Sn3O in P312
functional: DFT-PBEsol
enthalpy of formation: -0.44 eV atom⁻¹

ordered Na0.6K0.4F in R-3m
functional: SevenNet-l3i5 (machine-learned potential)
elastic stiffness c44: 24.54 GPa

SnBiSbTe4, nanosheet, uniaxial ΔL/L0 = +3% along the in-plane direction orthogonal to a shortest lattice vector
functional: DFT-PBEsol
calculated energy band gap: 0.46 eV

Ba2CoTaO6 in P4/mmm
functional: SevenNet-l3i5 (machine-learned potential)
elastic stiffness c44: 78.02 GPa
ν (Hill average): 0.256
polycrystalline P-wave velocity: 5.303 km/s
shear sound speed (polycrystalline): 3.038 km/s
ΘD (elastic): 418.8 K

TiPt3Si4 in Pm, biaxially strained by -2.25% in the (001) plane
functional: rSCAN
remark: doubtful: the average over energy may be far from the value at the Fermi level itself, and can even change the other way
average DOS within approximately ±0.2 eV of the Fermi level: 0.508 states/eV per atom

NbZr3O8 in P-4m2, biaxially strained by -2% in the (001) plane
functional: DFT-PBEsol
mean atomic volume: 10.6 Å^3/atom

CuAl4 in Ccce
functional: DFT-PBEsol
longest Al bond length in the first coordination shell: 3.011 Å

CdZnSSe in P3m1
functional: DFT (LDA)
lowest zone-center optical phonon frequency (negative if imaginary): 27.36 1/cm

ordered Hf0.75Zr0.25 in Pmm2, biaxially strained by -1.2% in the (010) plane
functional: WC
average DOS within approximately ±0.2 eV of the Fermi level: 0.851 states/eV per atom
avg. Fermi velocity vF: 3.130 10⁵ m/s

TiGe in F-43m
functional: DFT-HSE06
calculated Eg (direct): 0.747 eV

Ga2S2Te in I4_1md, biaxially strained by +2.4% in the (001) plane
functional: DFT-PBEsol
a-axis lattice constant: 7.226 Å
length of lattice vector c: 9.962 Å
ρ: 4.229 g/cm³
average distance from each atom to its closest neighbor: 2.351 Å
shortest S–neighbor distance in the first coordination shell: 2.294 Å
longest S bond length in the first coordination shell: 2.352 Å

Li2GeMoO6 in R-3, at 2 GPa
functional: rSCAN
remark: doubtful
electron effective mass: 1.59 mₑ

TiS2 in P-3m1, +3% biaxial strain in the (0001) plane, other dimensions held
functional: PBE+D3(BJ)
lowest zone-center optical phonon frequency (negative if imaginary): 131.7 1/cm

ScAg2FeF7 in Imma
functional: PBE+U
enthalpy of formation: -2.71 eV atom⁻¹

PtSeTe in P3m1
functional: DFT-PBE
mean atomic volume: 24.2 Å^3/atom

matlockite-type BaFI in P4/nmm, +1.6% uniaxial strain along [100], other dimensions held
functional: DFT-PBEsol
average distance from each atom to its closest neighbor: 2.961 Å
shortest Ba–neighbor distance in the first coordination shell: 2.657 Å
longest Ba bond length in the first coordination shell: 2.690 Å

ordered Ba0.5Sr0.5F2 in P4/mmm
functional: DFT (LDA)
enthalpy of formation: -4.44 eV atom⁻¹

Mg4MoN4 in P-43m
functional: PET-OMat-S (machine-learned potential)
mean atomic volume: 12.8 Å^3/atom

ordered Rb0.5K0.5NbO3 in P4/mmm, under uniaxial strain of -0.8% in the [001] direction
functional: DFT-PBEsol
electron effective mass: 0.38 mₑ

1T-platinum(IV) sulfide
functional: r2SCAN+rVV10
remark: without LO-TO splitting
highest-frequency Γ mode without LO–TO splitting: 344 1/cm
experimental value: PtS2 (P-3m1): highest zone-centre phonon = 343 cm⁻¹ (film, Raman)

InGaAl2O6 in Cm, -1% uniaxial strain along [100]
functional: MACE-MPA-0 (machine-learned potential)
strain-induced change in total energy: 0.532 meV atom⁻¹
uniaxial stress (tension positive): -1.514 GPa

BaCrSb2 in I4/mmm, under uniaxial strain of -1.5% in the [001] direction
functional: PET-OMat-S (machine-learned potential)
mean atomic volume: 31.0 Å^3/atom

Co3Sn3Si in Cm, +1% biaxial strain in the (001) plane
functional: DFT-r2SCAN
longest Co bond length in the first coordination shell: 2.990 Å
strain along the (001) plane normal: -1.282 %

Mn5CrO8 in P1
functional: PBE+U
a-axis lattice constant: 5.923 Å
b: 5.952 Å
length of lattice vector c: 6.184 Å

aluminium phosphate in P2_1, biaxially strained by -1.5% in the (010) plane
functional: MACE-MPA-0 (machine-learned potential)
mean atomic volume: 15.9 Å^3/atom
experimental value: unstrained AlPO4 (P3121): volume = 12.89 Å³/atom (diffraction)

NaMn7O7F in P3m1, +1.6% strain along the [0001] axis, no transverse cell relaxation
functional: DFT-PBE
remark: not the ground state
net magnetization: 2.19 Bohr magnetons per atom

Fe4Co3Pd in Im-3m
functional: SevenNet-l3i5 (machine-learned potential)
GH: 38.30 GPa
Young's modulus (Voigt–Reuss–Hill average): 107.6 GPa
elastic stiffness c11: 205.4 GPa
elastic stiffness c12: 178.3 GPa
elastic stiffness c44: 74.28 GPa

rock-salt HfN in Fm-3m, +3.6% biaxial strain in the (111) plane
functional: DFT-PBEsol
calculated energy band gap: 0.00 eV
experimental value: unstrained HfN (Fm-3m): band gap = 0 eV (a metal, no gap)

TiWN2 in R-3m, at a pressure of 3 GPa
functional: r2SCAN+rVV10
average DOS within approximately ±0.2 eV of the Fermi level: 0.494 states/eV per atom
avg. Fermi velocity vF: 6.223 10⁵ m/s

orthorhombic palladium monosilicide
functional: DFT-PBEsol
DOS at the Fermi level: 0.230 states/eV per atom

ordered GeS0.25Se0.75 in P2_1, under uniaxial strain of +2.4% in the [010] direction
functional: rev-vdW-DF2
longest Ge bond length in the first coordination shell: 2.610 Å
mean ε_trans: -0.624 %

HfNiGe2 in Pmn21, -1.2% uniaxial strain along [001]
functional: SevenNet-0 (machine-learned potential)
strain-induced change in total energy: 0.610 meV atom⁻¹
uniaxial stress (tension positive): -1.021 GPa